DFT results

C54-TiSi$_2$, under biaxial strain of +2% in the (001) plane by MACE-MPA-0 (machine-learned potential) -> mean atomic volume 14.5 Å^3/atom; vs lab value: unstrained TiSi2 (Fddd): volume = 14.14 Å³/atom (diffraction)
ZnTeO4 (P2/c) by MACE-MPA-0 (machine-learned potential) -> lowest zone-centre optic mode frequency (negative when imaginary) 87.02 cm-1
rhombohedral MoWTaC$_2$ (R3m) by r2SCAN+SOC (remark: doubtful: it includes the strain energy of another functional's geometry) -> heat of formation -0.16 eV atom⁻¹
omega-Ti, +0.5% uniaxial strain parallel to [1$\bar{1}$00] by GFN1-xTB (tight binding) -> energy relative to the unstrained structure 0.367 meV atom⁻¹, uniaxial stress σ (positive in tension) 0.777 GPa
w-AlN by PBE0 -> computed bandgap 6.26 eV; vs lab value: band gap = 6.2 eV (2H, direct)
cubic Al$_4$PtNi$_3$ (Im$\bar{3}$m) by DFT-LDA -> heat of formation -0.74 eV atom⁻¹
LaIrSi3 (I4mm), +1% biaxial strain in the (001) plane by DFT (PBEsol) -> electronic density of states near the Fermi level (within about 0.2 eV) 0.333 states/eV per atom, ħω_p (directional average) 3.998 eV, in-plane Drude plasma frequency 4.008 eV, free-carrier plasma energy in the c direction 3.976 eV, directionally averaged resistivity–mean free path product 18.21 10⁻¹⁶ Ω m², (ρλ)_ab 18.51 10⁻¹⁶ Ω m²
NbWAl6 (Cmmm) by DFT (PBEsol) (remark: without LO-TO splitting) -> highest Γ-point phonon frequency 400 cm-1
trigonal ordered Mg$_{0.5}$Zn$_{0.5}$O (P3m1), +1.5% uniaxial strain parallel to [0001] by DFT (PBEsol) -> mean atomic volume 11.9 Å^3/atom
face-centered cubic Rh by SCAN -> electronic density of states near the Fermi level (within about 0.2 eV) 1.194 states/eV per atom, average band velocity magnitude at E$_F$ 6.528 10⁵ m/s
GaAlP2 (P-4m2) by r2SCAN meta-GGA -> m$_e$* 0.45 m0
cubic CdCsBr$_3$ by r2SCAN meta-GGA -> density ρ 4.713 g cm⁻³, mean nearest-neighbor separation 3.004 Å, unit-cell edge length a 5.549 Å, average nearest-neighbor distance at the 2-coordinate Br site 2.775 Å; vs lab value: a = 5.33 Å (diffraction); CdCsBr3 (hexagonal, P63/mmc): density = 4.77 g/cm³
2H-SiC (P6$_3$mc) by DFT (PBE) -> mean atomic volume 10.6 Å^3/atom; vs lab value: volume = 10.34 Å³/atom (diffraction)
WC-type NbN by revPBE -> electronic density of states near the Fermi level (within about 0.2 eV) 0.112 states/eV per atom
zinc blende ZnS (F$\bar{4}$3m) by DFT (PBEsol) -> second-order elastic constant C$_{44}$ 48.37 GPa, ν$_H$ 0.311, longitudinal sound speed in the polycrystalline material 5.461 km/s, isotropic aggregate V$_S$ 2.859 km/s, Debye temperature derived from elastic moduli 355.9 K; vs lab value: C44 = 43.6 GPa (sphalerite, single crystal, 298 K), Poisson's ratio = 0.29 (sphalerite, CVD material), longitudinal speed of sound = 5.4 km/s (from the elastic moduli and density), transverse speed of sound = 2.78 km/s (from the shear modulus and density), Debye temperature = 352 K (sphalerite, 77 K)
BaPbO3 (R3m) by DFT (PBEsol) -> electronic density of states near the Fermi level (within about 0.2 eV) 0.123 states/eV per atom
Rb (Im-3m) by r2SCAN meta-GGA -> electron-phonon resistivity at 300 K 4.9 μΩ cm; vs lab value: resistivity = 12.5 μΩ cm (DC)
tetragonal FeSc$_2$ (I4/mcm) by DFT (PBEsol) -> mean atomic volume 17.8 Å^3/atom
InAlP2 (P-4m2) by GLLB-SC -> m$_e$* 0.31 m0
orthorhombic HfSnO$_4$ (Cmmm) by DFT-LDA -> computed minimum direct energy gap 2.225 eV
tetragonal In$_2$BPSb$_2$ (I$\bar{4}$m2) by DFT (PBEsol) -> G$_{Hill}$ 29.07 GPa, isotropic Young's modulus in the Voigt–Reuss–Hill (VRH) scheme 75.67 GPa, second-order elastic constant C$_{11}$ 97.79 GPa, second-order elastic constant C$_{12}$ 41.11 GPa, second-order elastic constant C$_{13}$ 47.28 GPa, second-order elastic constant C$_{33}$ 105.9 GPa
bcc Cr by DFT (PBEsol) -> incompressibility 285 GPa; vs lab value: bulk modulus = 160.2 GPa
ZnTe (F-43m), at 3 GPa by DFT (PBEsol) -> unit-cell edge length a 5.964 Å, density ρ 6.041 g cm⁻³, mean nearest-neighbor separation 2.583 Å, shortest center-to-vertex distance in the Te coordination polyhedron 2.583 Å, largest Te–ligand distance in the first coordination shell 2.583 Å, volumetric strain -5.060 %; vs lab value: ZnTe (cubic, F-43m) at ambient pressure: density = 5.636 g/cm³ (single crystal, 298 K); ZnTe (zinc blende, F-43m) at ambient pressure: a = 6.07 Å
face-centered cubic Au, +3% biaxial (110) strain at constant perpendicular cell length by DFT (PBEsol) -> electron-phonon resistivity at 300 K 3.6 μΩ cm; vs lab value: unstrained Au (Fm-3m): resistivity = 2.2 μΩ cm (bulk value)